{"formula": "ZnSiPAs", "sg": "R3m", "xc": "rev-vdW-DF2", "lattice parameter a [angstrom]": 3.883, "unit-cell edge length c [angstrom]": 18.99}
{"formula": "alpha-GeSe", "xc": "rev-vdW-DF2", "lattice parameter a [angstrom]": 10.98, "b lattice parameter [angstrom]": 3.885, "unit-cell edge length c [angstrom]": 4.389, "D_calc [g/cm^3]": 5.379, "mean nearest-neighbour distance [angstrom]": 2.589, "mean interlayer d-spacing [angstrom]": 5.490, "experimental value": "a = 10.84 Å (orthorhombic layered alpha phase, powder, Pnma setting, X-ray diffraction reference card, on the paper's own axes), density 5.6 g/cm³"}
{"formula": "Ga7As3Sb4", "sg": "Cm", "case": "Ge substituting for Ga (site 7 of 7), 14.3% Ge", "xc": "r²SCAN", "remark": "doubtful: the k-mesh, or the interpolation on it, may be too coarse", "lattice parameter a [angstrom]": 18.09, "b lattice parameter [angstrom]": 4.338, "unit-cell edge length c [angstrom]": 10.19, "average distance from the dopant site to its 4 nearest neighbors [angstrom]": 2.556, "relative change in volume per atom [%]": 1.827}
{"formula": "orthorhombic SrH2", "xc": "r²SCAN", "lattice parameter a [angstrom]": 6.349, "b lattice parameter [angstrom]": 3.843, "unit-cell edge length c [angstrom]": 7.305, "D_calc [g/cm^3]": 3.341, "mean nearest-neighbour distance [angstrom]": 2.474, "shortest interatomic distance [angstrom]": 2.419, "experimental value": "a = 6.382, b = 3.874, c = 7.322 Å (powder X-ray diffraction, on the paper's own axes), density 3.27 g/cm³ (distorted PbCl2 type)"}